DFT results

When CoCu (space group P-6m2) is calculated with LDA, the density of states within about 0.2 eV of the Fermi energy is 1.195 states/eV per atom, the avg. Fermi velocity vF is 2.763 10⁵ m/s, the spin polarization near the Fermi level is -65.87 % and the largest atomic spin magnetic moment is 1.435 μB.

We ran LDA on trigonal Ga3N2As (space group P3m1, no. 156) (ε_biax = +0.5% in the (0001) plane) and found that its density of states within about 0.2 eV of the Fermi energy is 0.106 states/eV per atom.

We ran r2SCAN on trigonal Hf3Ti3C4 (space group P3m1, no. 156) (remark: doubtful) and found that its density of states within about 0.2 eV of the Fermi energy is 0.278 states/eV per atom.

We ran RPBE on MoRu2 (space group Fd-3m) and found that its density of states within about 0.2 eV of the Fermi energy is 1.415 states/eV per atom.

We ran PBE+D3(BJ) on trigonal NbMoS3Se (space group P3m1, no. 156) (P = 2 GPa) and found that its density of states within about 0.2 eV of the Fermi energy is 0.464 states/eV per atom.

When cubic CuGaAl (space group F-43m, no. 216) is calculated with r2SCAN, the density of states within about 0.2 eV of the Fermi energy is 0.256 states/eV per atom, the avg. Fermi velocity vF is 12.46 10⁵ m/s, the Hill shear modulus is 51.62 GPa, the Hill-averaged Young's modulus is 132.9 GPa, the second-order elastic constant C11 is 155.6 GPa and the second-order elastic constant C12 is 78.68 GPa.

We ran PBE on fluorite-type PtGa2 and found that its density of states within about 0.2 eV of the Fermi energy is 0.419 states/eV per atom and its avg. Fermi velocity vF is 9.733 10⁵ m/s.

When rhombohedral PtAgCu2 (space group R-3m, no. 166) (uniaxial [0001] strain of -0.8%) is calculated with vdW-DF-C09, the density of states within about 0.2 eV of the Fermi energy is 0.369 states/eV per atom.

We ran rev-vdW-DF2 on trigonal Sn3Si (space group P3m1, no. 156) and found that its density of states within about 0.2 eV of the Fermi energy is 0.098 states/eV per atom.

When LaPb3 (space group Pm-3m) (on the lattice of LaIn3) is calculated with r2SCAN (remark: doubtful), the density of states within about 0.2 eV of the Fermi energy is 0.538 states/eV per atom and the avg. Fermi velocity vF is 6.161 10⁵ m/s.

When SbTaP2I2 (space group P-6m2) (at 1 GPa) is calculated with PBE+D3(BJ), the density of states within about 0.2 eV of the Fermi energy is 0.423 states/eV per atom.

When orthorhombic Hg2SSe (space group Amm2, no. 38) (lattice parameters set to Pb2SSe values) is calculated with rVV10 (remark: doubtful), the density of states within about 0.2 eV of the Fermi energy is 0.294 states/eV per atom.

We ran AM05 on bcc niobium metal and found that its density of states within about 0.2 eV of the Fermi energy is 1.468 states/eV per atom and its avg. Fermi velocity vF is 5.784 10⁵ m/s.

We ran PBEsol on hcp cobalt (P = 20 GPa) and found that its density of states within about 0.2 eV of the Fermi energy is 0.834 states/eV per atom, its spin polarization near the Fermi level is -48.63 % and its largest atomic spin magnetic moment is 1.570 μB. Experimentally, Co (P63/mmc) at ambient pressure has an ordered moment of 1.71 μB (powder, for Co).

When purple plague (AuAl2) (uniaxial [001] strain of +0.8%) is calculated with PBE+D3(BJ), the density of states within about 0.2 eV of the Fermi energy is 0.302 states/eV per atom, the avg. Fermi velocity vF is 10.91 10⁵ m/s, the total energy per atom referenced to zero strain is 0.222 meV atom⁻¹ and the uniaxial tensile stress (negative in compression) is 0.527 GPa.

When tetragonal EuPd2Sn2 (space group P4/nmm, no. 129) (ε_biax = -0.75% in the (100) plane) is calculated with PBEsol (remark: doubtful), the density of states within about 0.2 eV of the Fermi energy is 1.031 states/eV per atom and the spin polarization near the Fermi level is 55.72 %.